- CsCeCdSe3 [Cmcm]: r2SCAN+D3 volume 33.0 Å³ per atom [expt.: volume 32.91 Å³/atom (153 K, diffraction)]
- pyrochlore silver metaantimonate: DFT-PBEsol volume 13.6 Å³ per atom [expt.: volume 13.44 Å³/atom (298 K, diffraction)]
- Ba2CuTeO6 [C2/m]: LAK volume 14.7 Å³ per atom [expt.: Ba2CuTeO6 (I4/m): volume 13.50 Å³/atom (diffraction)]
- orthorhombic GeS2 [Fdd2]: DFT-PBE (remark: it relaxed far from the starting structure) volume 29.7 Å³ per atom [expt.: volume 24.82 Å³/atom (diffraction)]
- B2 TiCo [Pm-3m]: r2SCAN+D3 volume 13.1 Å³ per atom
- Pb3BiV3O12 [Cc]: vdW-DF-cx volume 16.3 Å³ per atom
- rhombohedral silver tantalate [R3c]: RPBE volume 12.9 Å³ per atom [expt.: volume 12.10 Å³/atom (diffraction)]
- ZrCl3 [P63/mcm]: MACE-MPA-0 (a learned potential that was trained on PBE), at its own relaxed structure and not DFT's volume 38.9 Å³ per atom [expt.: ZrCl3 (C2/m): volume 40.84 Å³/atom (diffraction)]
- K2PdSe10 [Pbam]: r2SCAN+D4 volume 29.4 Å³ per atom
- BaFeF4 [Cmc21]: DFT-r2SCAN volume 15.1 Å³ per atom [expt.: volume 15.33 Å³/atom (diffraction)]
- 1T-titanium(IV) telluride [P-3m1]: optB88-vdW volume 27.5 Å³ per atom [expt.: volume 26.76 Å³/atom (diffraction)]
- Nb3Br8 [R-3m]: revPBE (remark: it relaxed far from the starting structure) volume 36.5 Å³ per atom [expt.: volume 25.64 Å³/atom (diffraction)]
- zirconium trisulphide [P21/m]: DFT-r2SCAN volume 21.7 Å³ per atom
- Fe2Ge3 [P-4c2]: revTPSS volume 13.2 Å³ per atom
- L12 TiRh3: HSEsol volume 13.4 Å³ per atom [expt.: volume 13.96 Å³/atom (diffraction)]
- PdSn2 [I41/acd]: DFT-HSE06 volume 21.7 Å³ per atom [expt.: volume 21.37 Å³/atom (diffraction)]
- eta-carbide-type Ti4Ni2O: r2SCAN+D3 volume 12.6 Å³ per atom [expt.: volume 12.98 Å³/atom (diffraction)]
- L21 Cu2MnAl: r2SCAN+D3 volume 12.6 Å³ per atom [expt.: volume 13.17 Å³/atom (diffraction)]
- Ni2TiIn [Fm-3m]: DFT-HSE06 volume 13.9 Å³ per atom
- wurtzite aluminium nitride: HSE06+D3 volume 10.1 Å³ per atom [expt.: volume 10.43 Å³/atom (diffraction)]
- Sc2Co [I4/mcm]: revPBE+D3 volume 17.6 Å³ per atom [expt.: volume 19.04 Å³/atom (diffraction)]
- potassium trihydrogen selenite [Pbcn]: B3LYP volume 15.0 Å³ per atom
- α-titanium: BLYP volume 17.8 Å³ per atom [expt.: volume 17.66 Å³/atom (diffraction)]
- Na7Co2O6 [C2/c]: PBE+D3 volume 14.0 Å³ per atom [expt.: volume 14.47 Å³/atom (diffraction)]
- chromium tetraphosphide [C2/c]: PBE0 volume 15.7 Å³ per atom
- Mn2ZnAs2 [P-3m1]: DFT-r2SCAN volume 19.5 Å³ per atom [expt.: volume 19.13 Å³/atom (diffraction)]
- tellurantimony (antimony tritelluride): PBE+D3 volume 31.6 Å³ per atom [expt.: volume 31.97 Å³/atom (302 K, diffraction)]
- FeOCl [Pmmn]: B3LYP (remark: it relaxed far from the starting structure) volume 23.4 Å³ per atom [expt.: volume 16.47 Å³/atom (diffraction)]
- scandium(III) fluoride [Pm-3m]: DFT-r2SCAN volume 16.3 Å³ per atom [expt.: volume 16.15 Å³/atom (300 K, diffraction)]
- CeIr2 [Fd-3m]: r2SCAN+D4 volume 18.0 Å³ per atom
- Sr2SnS3F2 [Pnma]: MS2 volume 20.9 Å³ per atom [expt.: volume 20.79 Å³/atom (diffraction)]
- EuZnGeS4 [Fddd]: r2SCAN+D3 volume 22.3 Å³ per atom [expt.: volume 23.04 Å³/atom (296 K, diffraction)]